When HfTi2Pt9 [P-3m1] is calculated with vdW-DF-C09, the computed bandgap is 0.00 eV.
When BeHg4SSe4 [R3m] is calculated with r2SCAN, the volumetric mass density is 7.335 g/cm^3, the ⟨dNN⟩ is 2.494 Å, the unit-cell parameter a is 4.171 Å, the cell parameter along the c axis is 52.25 Å and the mean Hg-site bond distance (CN = 4) is 2.624 Å.
We ran LDA on CrFeCoPb [F-43m] and found that its average volume per atom is 13.0 Å³ per atom.
When VWPd2 [Cmmm] is calculated with HISS+SOC, the average volume per atom is 14.4 Å³ per atom.
We ran HSE06+BSE on Na2TiF6 [P-31m] and found that its ground-state direct-exciton binding energy is 3.885 eV, its photon energy of the first optically allowed exciton resonance is 4.072 eV and its RI at 589 nm (incl. excitons) is 1.593. In experiments on Na2TiF6 (hexagonal, P321), the refractive index is 1.419 (at 589 nm, in the basal plane).
When ZnCd2Se3 [P3m1] (-2% uniaxial strain along [0001]) is calculated with RS-DDH, the computed Eg (direct) is 1.701 eV. Experimentally, unstrained ZnCd2Se3 (alloy, P63mc) has a band gap of 1.99 eV (295 K, photoluminescence).
When SrCaLa4C2Sn2 [I4/mmm] is calculated with PET-OMAD-S (machine-learned potential), the average volume per atom is 27.1 Å³ per atom.
We ran PBEsol+U on ordered Mg0.5Zn0.5S [P3m1] and found that its average volume per atom is 20.6 Å³ per atom.
We ran HSEsol on Ag2SbS3 [Imm2] (remark: doubtful: it relaxed to a cell whose proportions differ from the given one's by over 8%) and found that its density of states within about 0.2 eV of the Fermi energy is 0.076 states/eV per atom, its modulus of rigidity (Hill average) is 15.52 GPa, its Young's modulus (Voigt–Reuss–Hill average) is 42.15 GPa, its Hill-averaged Poisson ratio is 0.358, its speed of sound (longitudinal, polycrystalline) is 3.718 km/s and its speed of sound (shear waves, polycrystal) is 1.747 km/s.
We ran r2SCAN+D3(BJ) on indium(II) selenide [C2/m] (-3% uniaxial strain along [001]) (remark: doubtful: it relaxed to a cell whose proportions differ from the given one's by over 8%; without LO-TO splitting) and found that its highest optical phonon frequency at Γ is 220 cm-1. Experimentally, unstrained InSe (gamma (layered), R3m) has a highest zone-centre phonon of 227 cm⁻¹ (Raman).
When ZrRuCo2C [P4/mmm] is calculated with HSE06, the frequency of the highest optical mode at Γ in the computed cell is 854.0 cm-1.
When ZrCuSiAs-type LaZnAsO is calculated with DD-RSH-CAM, the computed bandgap is 1.61 eV. In the lab, it shows a band gap of 1.5 eV (tetragonal ZrCuSiAs-type, quoted from earlier work).